GFN1-xTB (tight binding) run on ordered W₀.₅Mo₀.₅S₁.₅Se₀.₅ [P3m1] (remark: doubtful: it relaxed to a cell whose proportions differ from the given one's by over 8%) finished: average volume per atom = 17.7 Å^3/atom
rVV10 run on GeGa₂Te₄ [R-3m] finished: average volume per atom = 28.6 Å^3/atom
GGA-PBE run on CuCd₄As₃ [P-6m2] finished: average volume per atom = 22.1 Å^3/atom
GGA-PBE run on hcp silver finished: average volume per atom = 17.8 Å^3/atom [experimental value: volume 17.81 Å³/atom (diffraction)]
AM05 run on antifluorite potassium hexachloroplatinate finished: average volume per atom = 26.5 Å^3/atom [experimental value: volume 25.08 Å³/atom (22 K, diffraction)]
GGA-PBEsol run on AlIn₂N₃ [P-3m1] finished: average volume per atom = 11.1 Å^3/atom
GGA-PBE run on La2LuAlO6 [R-3] finished: average volume per atom = 12.9 Å^3/atom
SevenNet-l3i5 (machine-learned potential) run on InBN₂ [Pmmn] finished: average volume per atom = 11.9 Å^3/atom
rev-vdW-DF2 run on ordered Mo₀.₅W₀.₅SSe [P-6m2] finished: average volume per atom = 19.4 Å^3/atom
r2SCAN meta-GGA run on Sr3HfTiO7 [I4mm], +1% biaxial strain in the (110) plane finished: average volume per atom = 14.0 Å^3/atom
GGA-PBEsol run on antiperovskite tetracobalt nitride, in the ferromagnetic phase finished: average volume per atom = 9.9 Å^3/atom
r²SCAN+D4 run on silica [I4₁/amd] finished: average volume per atom = 8.5 Å^3/atom [experimental value: SiO2 (P3221): volume 12.58 Å³/atom (298 K, diffraction)]
PBE+D3(BJ) run on ordered AlTe₀.₂₅Se₀.₂₅S₀.₅ [P3m1] finished: average volume per atom = 24.3 Å^3/atom
CHGNet 0.3.0 (machine-learned potential) run on spinel Ni₃O₄ finished: average volume per atom = 10.3 Å^3/atom
GGA-PBEsol run on Y₃Au₃Sb₄ [I-43d], -2.4% (001) biaxial strain finished: average volume per atom = 22.9 Å^3/atom [experimental value: unstrained Y3Au3Sb4 (I-43d): volume 23.66 Å³/atom (diffraction)]
GGA-PBEsol run on Ni₃FeSi₄ [R3] finished: average volume per atom = 10.9 Å^3/atom
MACE-MPA-0 (machine-learned potential) run on Ba₂RuPbO₆ [P4/mmm] finished: average volume per atom = 15.2 Å^3/atom
GGA-PBE run on RePdAgIn [F-43m], pressure: 4 GPa finished: average volume per atom = 17.0 Å^3/atom
MACE-MPA-0 (machine-learned potential) run on InAlC [F-43m] finished: average volume per atom = 15.9 Å^3/atom
GGA-PBE run on Zn₂SO₄ [P2/c] finished: average volume per atom = 14.8 Å^3/atom
SCAN run on Ge₆SeTe₅ [Cm] finished: average volume per atom = 26.1 Å^3/atom
PBE+U run on LaFe₇O₁₂ [Im-3] finished: average volume per atom = 10.9 Å^3/atom
GGA-PBE run on MnNi₂Si [Fm-3m] finished: average volume per atom = 11.6 Å^3/atom
PBE+D3(BJ) run on Ta₂WS₆ [Cm], +2.25% (001) biaxial strain finished: average volume per atom = 18.8 Å^3/atom